DFT results

BaFeIrO₆ (space group P312, #149), pressure: 1.5 GPa | LDA | volume 13 A^3/atom
Tl₂CdZnF₆ (space group Fm3̄m, #225) | r2SCAN | volume 15 A^3/atom
ZrTaCSn (space group P3m1, #156), P3m1 chemical order, 33% hetero-pairs | r2SCAN | volume 17 A^3/atom
Hf₂V₆SiGe₃ (space group C2, #5) | MACE-MPA-0 (machine-learned potential) | volume 15 A^3/atom
UCo5Si3 (space group P4/mmm), +2.25% biaxial strain in the (001) plane | r2SCAN (remark: doubtful) | volume 13 A^3/atom
Y₃AlO₆ (space group R3, #146), pressure: 12 GPa | MACE-MPA-0 (machine-learned potential) | volume 12 A^3/atom
Hf₃TiCr₂Si₄ (space group Amm2, #38), +2% axial strain in the [100] direction | PET-MAD-S 1.6 (machine-learned potential) | volume 16 A^3/atom
LaNi₂SiN (space group Cmcm, #63) | r2SCAN | volume 14 A^3/atom
Np (space group P4/nmm, #129), (001)-plane biaxial strain: +3.6% | SevenNet-l3i5 (machine-learned potential) | volume 19 A^3/atom [measured: unstrained Np (Pnma): volume 19.22 Å³/atom (diffraction)]
Hf₄VMoN₄ (space group Cm, #8) | r2SCAN | volume 13 A^3/atom
Al3In3P2N3Sb (space group Pmm2), +1% biaxial strain in the (100) plane | r2SCAN | volume 19 A^3/atom
Pb₂InNbO₆ (space group Fm3̄m, #225) | HSE06 | volume 14 A^3/atom
CBrN (space group Imm2) | PET-MAD-S 1.6+D3(BJ) (machine-learned potential) | volume 24 A^3/atom
LuCuCoP2 (space group I-4m2) | r2SCAN | volume 14 A^3/atom
La₄Co₂ZnCd₂ (space group Pm, #6), (001)-plane biaxial strain: +3% | MACE-MPA-0 (machine-learned potential) | volume 26 A^3/atom
Ba₂Ag₄CuGe₃ (space group P4̄m2, #115) | vdW-DF2 | volume 26 A^3/atom
ferroelectric thiourea (CH₄N₂S), pressure: 4 GPa | MACE-MPA-0+D3(BJ) (machine-learned potential) | volume 9 A^3/atom
Mg3Cd4Se7 (space group R3m) | r2SCAN | volume 28 A^3/atom
gamma′-AlCo₃, (001)-plane biaxial strain: +1.5% | SCAN | volume 12 A^3/atom
C14 TaCo₂, +3% axial strain in the [112̄0] direction | r2SCAN | volume 13 A^3/atom [measured: unstrained TaCo2 (Fd-3m): volume 12.59 Å³/atom (diffraction)]
GaSbSe (space group Cm), at 2 GPa | r2SCAN+rVV10 | volume 27 A^3/atom
Ga₃Al₅PAs₇ (space group R3m, #160), pressure: 4.5 GPa | HSE06 | volume 21 A^3/atom
Mn₂Fe₄PdNi₅ (space group Pmm2, #25) | r2SCAN (remark: doubtful: it relaxed to a cell whose proportions differ from the given one's by over 8%) | volume 12 A^3/atom
In₂Al₂As₃Sb (space group Fmm2, #42) | r2SCAN | volume 27 A^3/atom